Computed values

compound, space group, case, method, remark, calculated band gap [eV], observed
Al₂NP (112̄0) surface, P3m1, 7.0 Å slab, PBEsol, -, 1.5, -
ordered Sc₀.₇₅Al₀.₂₅N (112̄0) surface, R3̄m, 7.8 Å slab, SCAN, -, 0.5, -
wurtzite InN, P63mc, "(11-20) surface, 9.0 Å film", LAK, -, 0.7, "bulk InN (wurtzite, P63mc): band gap 0.7 eV (298 K, approximate)"
In4P3Sb, I-42m, -, HSE06, -, 1.0, -
chromium bromide (CrBr₃), -, atomically thin sheet, HSE06, -, 3.1, -
rock-salt CsCl (001) surface, -, 3.4 Å slab, HSE06@PBE, -, 5.6, bulk CsCl (Pm-3m): band gap 8.3 eV
cobalt silicide (CoSi₂), -, "(110)-oriented film, about 8 Å thick, with titanium in place of the outermost silicon", LDA, -, 0.0, -
thortveitite-type Cd₂As₂O₇ (110) surface, -, 11.1 Å slab, HSE06@PBE, -, 3.5, -
wolframite InTaO4, P2/c, "(001) surface, 10.3 Å film", r2SCAN, -, 3.3, -
ordered MgSe₀.₇₅Te₀.₂₅ (010) surface, Cm, 10.8 Å slab, HSE06+D3(BJ), -, 3.5, -
ordered GaAs₀.₂Sb₀.₈ (100) surface, I4̄m2, 6.5 Å slab, PBE, doubtful: the gap is so narrow that the bands may be crossed or inverted, 0.1, "bulk GaAs0.2Sb0.8 (alloy, F-43m): band gap 0.68 eV (polycrystal, 300 K, optical)"
2H-WTe₂, P6₃/mmc, -, r2SCAN+rVV10, -, 1.0, "WTe2 (1T'): band gap 0.06 eV (monolayer, film, epitaxial, approximate, spin-orbit gap, STS and ARPES)"
cadmium titanium oxide (CdTiO₃), R3c, -, PBEsol, -, 2.5, CdTiO3 (phase not stated): band gap 2.8 eV
GaAs, -, "(110) film, about 10 Å thick", HSE06@PBE, -, 1.4, -
ordered In₀.₅Ga₀.₂₅Al₀.₂₅N, Pm, -, PBE0@PBE, -, 2.5, -
ordered Zn₀.₂₅Hg₀.₇₅S, P4̄3m, -, r2SCAN+D3(BJ), -, 0.4, -
indium selenide (InSe), -, atomically thin sheet, HSE03, -, 2.2, -
calcium titanium manganese oxide (Ca₂Ti₂MnO₈), C2/m, "(110) surface plane, 15.6 Å slab", PBEsol, -, 1.7, -
ordered SnS₀.₅Se₁.₅, Pc, -, rev-vdW-DF2, -, 0.5, -
barium zinc oxide (Ba₂ZnO₃), C2/c, -, PBEsol, -, 2.9, -
rock-salt RbBr (110) surface, Fm3̄m, 9.9 Å slab, r2SCAN, -, 4.5, "bulk RbBr (rocksalt, Fm-3m): band gap 7.4 eV"
SnBiSbTe4, C2/m, "sheet, 2 layers", LDA, -, 0.4, -
monoclinic HfO₂, -, -, r2SCAN, -, 4.5, band gap 5.9 eV
magnesium osmium hydride (Mg₂OsH₆), Fm3̄m, "(111) surface plane, 15.3 Å slab", HSE06@PBE, -, 4.6, -
rhombohedral WS₂, -, "atomically thin sheet, layer count 2", PBE+D3(BJ), -, 1.4, "WS2 (R3m): optical gap 2.02 eV (film, 1 layer, photoluminescence band centre)"
Ge4Se3Te, Cmc21, "sheet, 1 layer", rev-vdW-DF2, -, 1.0, -
MgCdZn4O6, R3, -, PBEsol, -, 0.8, -
Al₆As₄SbP (010) surface, Cm, 18.4 Å slab, r2SCAN, -, 1.1, -
L12 La₃In (111) surface, -, 8.8 Å slab, r2SCAN, -, 0.0, "bulk La3In (Pm-3m): band gap 0 eV (a metal, no gap)"
AlBN₂, R3m, -, PBE, -, 3.2, -
indium vanadium oxide (InVO₄), I4₁/a, -, r2SCAN+rVV10, -, 2.0, -
Na₆SiTe (112̄0) surface, P6̄m2, 10.6 Å slab, LDA, doubtful: the gap is so narrow that the bands may be crossed or inverted, 0.0, -